Computed values

We ran HSE06 hybrid DFT on Ru4Os5Ga3Al3Si9 [P-1, #2] and found that its theoretical direct gap Eg^dir is 0.80 eV.
When ullmannite-type IrSbSe is calculated with r2SCAN meta-GGA, the theoretical direct gap Eg^dir is 1.66 eV.
When AgAuAs2Te2 [Cc, #9] is calculated with HSE06 hybrid DFT, the theoretical direct gap Eg^dir is 1.00 eV.
We ran HSE06 hybrid DFT on KMgAlAs2 [P21/c] and found that its theoretical direct gap Eg^dir is 2.25 eV, its ρ is 3.13 g cm⁻³ and its energy above the convex hull of competing phases is -36 meV/atom.
We ran HSE06 hybrid DFT on TlAgBi2SnSe2S3 [R3m, #160] and found that its theoretical direct gap Eg^dir is 0.54 eV.
We ran HSE06 hybrid DFT on tetragonal WO3 [P4/nmm, #129] and found that its theoretical direct gap Eg^dir is 1.74 eV. Measurements on WO3 (P21/c) find a smallest direct gap of 3.5 eV (direct optical gap, photoelectrochemical).
When Ba2BiNbO6 [C2/m, #12] (non-spin-polarized) is calculated with HSE06 hybrid DFT, the theoretical direct gap Eg^dir is 3.17 eV and the ρ is 7.14 g cm⁻³. Experimentally, Ba2BiNbO6 (double perovskite, R-3) has a smallest direct gap of 3.24 eV (film, UV-vis transmission and reflection).
We ran HSE06 hybrid DFT on AcScO3 [R-3c, #167] and found that its theoretical direct gap Eg^dir is 5.76 eV.